Crystal & Space group & System & Method & Calculated band-gap energy [eV] & experiment \\
\hline
BiAlO$_3$ & - & slab cut parallel to the (001) plane, film thickness ~10 Å, plane indexed on the ordered lattice, La replacing the outermost Bi atoms & hybrid DFT (HSE06) & 4.26 & - \\
rhombohedral Ca$_2$RuCuO$_6$ & #146 & - & WC & 0.00 & - \\
Sc2Ni6Si & - & (0001) film, about 11 Å thick (on the ordered crystal's own axes), with Pd for the outermost Ni & HISS & 0.00 & - \\
rhombohedral KGdS$_2$ & #166 & - & hybrid DFT (HSE06) & 3.05 & KGdS2 (R-3m): band gap = 3.76 eV (doped, band edge in photoluminescence excitation) \\
CaHg2 & P6/mmm & - & DFT (PBEsol) & 0.00 & - \\
monoclinic YScO$_4$ & #8 & (010) facet, film 5.3 angstroms in thickness & HISS & 4.32 & - \\
Ca4PBr5 & C2/m & - & MGGAC & 2.86 & - \\
hexagonal V$_4$GaGeC$_2$ & #187 & (11$\bar{2}$0) facet, film 5.9 angstroms in thickness & DFT (PBEsol) & 0.00 & - \\
Mg5VO6 & C2/m & (010) surface, 13.4 Å film & HSEsol & 0.00 & - \\
rhombohedral Ba$_6$Sr$_8$Ca & #148 & (0001) facet, film 8.5 angstroms in thickness & hybrid DFT (HSE06) & 0.00 & - \\
Nb5Ga3 & I4/mcm & (101) surface, 9.0 Å film & r2SCAN+SOC & 0.00 & bulk Nb5Ga3 (tetragonal, I4/mcm): band gap = 0 eV (a metal, no gap) \\
Zr3Si2Ge & C2/c & - & DFT (r2SCAN) & 0.00 & - \\
orthorhombic AlSiP$_3$ & #62 & (001) facet, film 6.1 angstroms in thickness & hybrid DFT (HSE06) & 1.87 & - \\
tetragonal ordered K$_{0.5}$Na$_{0.5}$TaO$_3$ & #123 & - & rSCAN & 2.68 & - \\
cubic MnRhCoZn & #216 & - & hybrid DFT (HSE06) & 0.00 & - \\
orthorhombic YCuS$_2$ & #62 & (100) facet, film 19.9 angstroms in thickness & DFT (PBEsol) & 1.52 & - \\